Formula; Space group; Case; Theory; Remark; Calculated VBM–CBM gap [eV]; expt.
CaLaFeSbO6; P1; -; r2SCAN+U; -; 2.21; -
Ba₁₆BiP₇O₂₄N₈; No. 8; -; r2SCANh; -; 2.83; -
BaSbF₅; No. 57; -; r2SCAN meta-GGA; -; 5.28; -
Si₁₉Te₈; No. 161; -; G0W0 with spin-orbit coupling; -; 1.32; -
NaSmCoWO₆; No. 4; -; r2SCAN+U; 4f levels left out; 2.88; -
scheelite-type NaDyW₂O₈; No. 82; -; HSE06 hybrid DFT; 4f levels left out; 5.48; -
AgNiF₃; No. 63; -; r2SCAN meta-GGA; -; 1.94; -
KTmBr₄; No. 15; -; HSE06 hybrid DFT; 4f levels left out; 5.37; -
Cu₂MgSiSe₄; No. 121; -; r2SCAN+rVV10; -; 1.26; -
Ag₂BeSnTe₄; No. 82; -; HSE06 hybrid DFT; -; 1.10; -
NaScHfO4; Pmc21; -; DD-r2SCANH with spin-orbit coupling; -; 7.04; -
Sb₁₀Se₃; No. 166; -; HSE06+D3; -; 0.00; -
LiMgAs; No. 216; -; evGW0; -; 2.61; -
Sc3InS6; I41/amd; -; HSE06 hybrid DFT; -; 1.84; -
Na₃GdI₃Br₃; No. 146; -; HSE06 hybrid DFT; -; 4.20; -
Ge₂SiSe₆; No. 72; -; HSE06 hybrid DFT; -; 1.77; -
Ba9Ca17SnO27; P3m1; no spin; r2SCAN0; -; 2.77; -
K2P3; Fmmm; -; HSE06 hybrid DFT; -; 1.27; -
GdTeI; Pmmn; -; HSE06 hybrid DFT; -; 2.12; -
Sr₂Cu₂CoO₂S₂; No. 139; -; HSE06 hybrid DFT; -; 2.64; -
YFe2Ge2; I4/mmm; -; r2SCAN meta-GGA; -; 0.00; band gap 0 eV (a metal, no gap)
XeNO3F; P21/c; -; DD-r2SCANH with spin-orbit coupling; -; 6.37; -
defect chalcopyrite MnGa₂S₄; -; -; HSE06 hybrid DFT; -; 3.58; band gap 3.47 eV (single crystal, in the basal plane, spectroscopic ellipsometry)
Ag₂BeSiS₄; No. 7; -; HSE06 hybrid DFT; -; 3.56; -
Sr₆Sn₂O; No. 14; -; HSE06 hybrid DFT; -; 0.45; -
In2ZrSe3; P21/m; start: HSE06; G0W0@HSE06 with spin-orbit coupling; -; 0.59; -
TlBiP₂S₆; No. 4; -; HSE06 hybrid DFT; -; 2.46; band gap 1.81 eV (optical)
Mg2Ga; P-62c; -; r2SCAN meta-GGA; -; 0.00; -
In₂Ga₄O₉; No. 165; -; HSE06 hybrid DFT; -; 3.71; -
CoTeO4; P21/c; -; r2SCAN+U; -; 1.25; band gap 2.42 eV (dirutile-type monoclinic, optical absorption spectroscopy)
CuIn2PS2; I-4m2; -; HSE06 hybrid DFT; -; 1.04; -
HfSi; Cmcm; -; r2SCAN meta-GGA; -; 0.00; -